Simulation summary

formula  symmetry  system  functional  remark  result  expt.
trigonal Br2ClK3  P-3m1  pressurized to 2 GPa  r2SCAN+D4  -  volume 31 Å³/atom  -
trigonal TaW5  P-3m1  -  HSE06 hybrid DFT  -  density of states within about 0.2 eV of the Fermi level 0.248 states/eV per atom  -
rhombohedral perovskite AlBiO3  -  [1-100]–[11-20] shear strain: +6.75%  r2SCAN meta-GGA  -  computed smallest direct gap 3.208 eV  -
rhombohedral magnesium telluride (MgTe)  R-3m  -1% uniaxial strain parallel to [11-20]  r2SCAN+rVV10  -  volume 33 Å³/atom  unstrained MgTe (P63mc): volume 33.00 Å³/atom (diffraction)
tetragonal Cd2MgTe5Zn2  I-4m2  -  DFT (PBEsol)  -  hole mass (harmonic mean over directions) 0.217 m_e; shear modulus (Hill average) 16.33 GPa; Young's modulus (Hill average) 43.51 GPa; elastic constant C11 69.93 GPa; elastic constant C12 23.31 GPa  -
tetragonal AgTaZr  P4/nmm  -  HSEsol  -  volume 19 Å³/atom  -
hexagonal GeMn2  P63/mmc  [0001]–[11-20] shear strain: +3%  r2SCAN meta-GGA  -  lowest optical phonon at the zone centre (negative if imaginary) 120.4 cm⁻¹  -
ZnCdSSe  Cm  +1% biaxial strain in the (001) plane  DFT-LDA  -  computed band gap 0.8 eV  Cd0.5Zn0.5S0.5Se0.5 (wurtzite, P63mc): band gap 2.45 eV (film, 300 K, optical transmission)
tetragonal CaNiSi2Zn  I-4m2  -  HSE06 hybrid DFT  -  volume 16 Å³/atom  -
monoclinic Ge2O8SnZn2  C2/m  -  DFT-LDA  doubtful: it includes the strain energy of another functional's geometry  energy of formation -1.9 eV/atom  -
MgAg2SiTe4  I-42m  -2% biaxial strain in the (100) plane  DFT (PBEsol)  -  energy relative to the unstrained cell 3.152 meV/atom; mean in-plane stress, positive in tension -0.828 GPa  -
Cu3Au-type Pt3Sn  -  -2% (001) biaxial strain  r2SCAN meta-GGA  without LO-TO splitting  top optical phonon 183 cm-1  -
Sn2GePb2  R-3m  -  r2SCAN meta-GGA  -  energy of formation 0.2 eV/atom  -
cubic ClScSe  F-43m  -  DFT (PBEsol)  doubtful  static permittivity 30  -
Hf2AlC  R3m  -  OFR2  -  energy of formation -0.8 eV/atom  -
WIn2AsO8  Cmmm  -  MS1  -  energy of formation -1.6 eV/atom  -
monoclinic AgCuGe2N2O2  Pm  -  r2SCAN+D3(BJ)-ATM  -  energy of formation -0.6 eV/atom  -
tetragonal HfIn2  P4/mmm  -  DFT (PBEsol)  -  computed band gap 0.0 eV  -
monoclinic HgPb2S5Sn2  Cm  -  WC  -  mean electron mass 0.31 m_e  -
orthorhombic AuLiNb  Cmme  using the NbAuAg cell parameters  rMS-RPBEl  -  density of states within about 0.2 eV of the Fermi level 0.468 states/eV per atom  -
tetragonal Al2AsInP2  I-4m2  -  PBEsol on HSE06 bands + SOC  -  electron mobility at 300 K (mean over directions) 340.6 cm²/(V s); electron mobility at 300 K (in the basal plane) 309.2 cm²/(V s); electron mobility at 300 K (along c) 403.3 cm²/(V s); electron mobility at 300 K (in the strained plane, on average) 356.2 cm²/(V s); electron mobility at 300 K (normal to the strained plane) 309.2 cm²/(V s); hole mobility at 300 K (mean over directions) 218.4 cm²/(V s)  -
rhombohedral Cl2F2La2Se  R-3m  -1.2% uniaxial strain parallel to [1-100]  PET-MAD-S 1.6+D3(BJ) (machine-learned potential)  -  volume 22 Å³/atom  -
hexagonal Nb2Ni  P63/mmc  -  DFT (PBEsol)  without LO-TO splitting  top optical phonon 211 cm-1  -
tetragonal Rh2TaV5  P-4m2  -  r2SCAN+SOC  doubtful: it includes the strain energy of another functional's geometry  energy of formation -0.3 eV/atom  -